Calculated properties

Task: estimate the r²SCAN result for Y2Mo3Si4 (P21/c).
Answer: bulk modulus K 164 GPa

Task: estimate the r²SCAN result for NaCl-type lanthanum monotelluride.
Answer: bulk modulus K 58 GPa
When it is measured, the bulk modulus is 55 GPa.

Q: What does r2SCAN+rVV10 give for Ta2NbTe6 (No. 12)?
A: The bulk modulus K is 40 GPa.

Task: estimate the r²SCAN result for TaAlB (Cmcm).
Answer: bulk modulus K 207 GPa

Task: estimate the r2SCAN+rVV10 result for Sc5GeTe5 (No. 12).
Answer: bulk modulus K 60 GPa

Q: What does r²SCAN give for spinel ZnGa2O4 (Fd-3m)?
A: The bulk modulus K is 197 GPa.
As measured, it has a bulk modulus of 233 GPa (spinel).

Q: What does r²SCAN give for lanthanum aluminum germanide (LaAlGe) (No. 109)?
A: The bulk modulus K is 76 GPa.

Task: estimate the r2SCAN+rVV10 result for Ba3Sn2P4 (P21/c).
Answer: bulk modulus K 43 GPa

Task: estimate the r²SCAN result for Fe3C-type Pt3Si.
Answer: bulk modulus K 221 GPa

Task: estimate the r2SCAN+rVV10 result for Sn3Te4 (R-3m).
Answer: bulk modulus K 33 GPa

Task: estimate the r2SCAN+rVV10 result for barium copper sulfur fluoride (BaCuSF) (No. 129).
Answer: bulk modulus K 71 GPa

Task: estimate the r²SCAN result for AlF3 (P4/nmm).
Answer: bulk modulus K 118 GPa
When AlF3 (R-3c) is measured, the bulk modulus is 53.06 GPa (powder, 295 K, diamond-anvil X-ray diffraction).

Task: estimate the r²SCAN result for B2 RuGa (Pm-3m).
Answer: bulk modulus K 227 GPa

Task: estimate the r²SCAN result for NaBiF4 (P4/mmm).
Answer: bulk modulus K 67 GPa

Q: What does r²SCAN give for Li2ScZn4 (No. 139)?
A: The bulk modulus K is 66 GPa.

Task: estimate the r²SCAN result for Ti4GeN3 (No. 194).
Answer: bulk modulus K 225 GPa